Simulation summary

Task: estimate the HSE06 result for RbKCaSnO4 (P2/m) (+3% biaxial strain in the (001) plane, other dimensions held).
Answer: calculated bandgap energy 3.44 eV

Q: What does OFR2 give for Fr2LuAgI2Br4 (I4/mmm)?
A: The ΔE_f is -1.68 eV per atom.

Task: estimate the PBEsol result for Föppl-structure LiO.
Answer: cell volume per atom 8.0 Å³/atom
In experiments on it, the volume is 8.37 Å³/atom (diffraction).

Q: What does PBEsol give for Ta3RhPt2 (P4/mmm)?
A: The resistivity ρ at 300 K is 15.5 micro-ohm cm.